DFT results

- ZnTe in P-3m1: r2SCAN+rVV10 calculated minimum direct band gap 1.254 eV [lab value: ZnTe (F-43m): band gap 2.26 eV]
- TiRuCuSn in I4̄m2, #119: GGA-PBEsol atomic volume 15.1 A^3/atom